monoclinic Y2TaC2 [C2/c, no. 15] by r2SCAN => elastic stiffness C46 3.4 GPa
triclinic Mn3TeO8 [P1, no. 1] by r2SCAN+U => elastic stiffness C11 258 GPa, elastic stiffness C12 125 GPa, elastic stiffness C13 140 GPa, elastic stiffness C22 377 GPa, elastic stiffness C23 121 GPa, elastic stiffness C33 280 GPa
CeSCl [P21/c] by HSE06 => calculated smallest direct gap 3.41 eV
orthorhombic Mg6IrPt5 [Cmmm, no. 65] by r2SCAN => bare plasma frequency ωpl 6.23 eV, rms band velocity at the Fermi level 9.58 ×10⁵ m/s, figure of merit ρ0λ 12.8 ×10⁻¹⁶ Ω m², minimum plasma frequency 6.13 eV, ωp,max 6.31 eV, resistivity–mean free path product along the best axis 11.5 ×10⁻¹⁶ Ω m²
cubic Mg5Zn24 [I-43m, no. 217] by r2SCAN => N(EF) 0.31 per eV per atom
tetragonal Ca2FeO3Cl [P4/nmm, no. 129] by HSE06 => magnitude of the largest Fe magnetic moment within atomic spheres 3.82 μB, magnitude of the largest O magnetic moment within atomic spheres 0.18 μB [experimental value: ordered moment 3.89 μB (for Fe, 4 K, neutron powder diffraction)]
full-Heusler Sr2AuBi by r2SCAN+rVV10 shifted to the HSE06 gap => direct optical absorption coefficient α at λ = 589 nm 65 per μm, ideal solar conversion efficiency of a 0.5 micron thick PV cell without phonon-assisted absorption 18.5 %
tetragonal Cu2TeBr [P4mm, no. 99] by r2SCAN+rVV10 => N(EF) including spin-orbit coupling 0.28 per eV per atom
tetragonal YTi4Co5 [P4/mmm, no. 123] by r2SCAN => colour parameter L* 76, CIELAB a* 2, b* (CIELAB color) -4, chroma (C*ab) 4
trigonal BaLaPuO6 [P-31c, no. 163] by r2SCAN+U => atomic volume 18 A^3/atom
trigonal CsRb3K2Sb2 [P3m1, no. 156] by r2SCAN+rVV10 => atomic volume 47 A^3/atom
monoclinic Ac4TiO4Se4 [C2/m, no. 12] by r2SCAN => atomic volume 24 A^3/atom